Simulation summary

Sr2La2SiTe2Se (space group R-3m) by r2SCAN+rVV10 -> ρ_calc 5.12 g/cm^3, formation energy ΔEcp relative to the most competing phases 45 meV/atom, E_coh 4.88 eV/atom
Co7AlO12 (space group R-3), (11-20) surface, no spin by DFT (r2SCAN) (remark: may be polar) -> specific surface energy 2.4 J/m^2
CdSiN2 (space group No. 33) by HSE06+D3 -> calculated bandgap 3.0 eV
CsHf2Ti4GaSi9Te2 (space group No. 115) by r2SCAN+rVV10 -> formation energy per atom -0.7 eV/atom
BaSrLaAlO5 (space group Ima2) by PBEsol ΔSCF, scaled to measurement -> E_abs(Ce³⁺, lowest 4f→5d) 2.85 eV, 5d-to-4f radiative transition energy of trivalent cerium 2.54 eV
Li2NiZnSb2(102) (space group No. 122) by DFT (r2SCAN) (remark: on (102), with the saddle 0.35 eV below the gas) -> r2SCAN E_act for surface dissociation of H2 (gas-phase initial state) 0 eV
magnesia (space group No. 87) by r2SCAN+U -> ρ_calc 2.38 g/cm^3 [expt.: MgO (halite structure, Fm-3m): density = 3.581 g/cm³ (calculated from X-ray cell)]
ZnV7O17 (space group C2) by r2SCAN+U -> ρ_calc 3.18 g/cm^3, formation energy ΔEcp relative to the most competing phases 16 meV/atom
gallium(III) nitride (space group No. 194) by DFT (r2SCAN) -> total magnetic moment per atom 0.0 Bohr magnetons per atom
MnFe3Ge4 (space group R3) by DFT (r2SCAN) -> total magnetic moment per atom 1.1 Bohr magnetons per atom
Bi8Ge3O18 (space group No. 1) by hybrid DFT (HSE06) -> calculated smallest valence-to-conduction band separation at the same k-point 3.70 eV
HfTaSi(001) (space group No. 62) by DFT (r2SCAN) -> electron work function 4.1 eV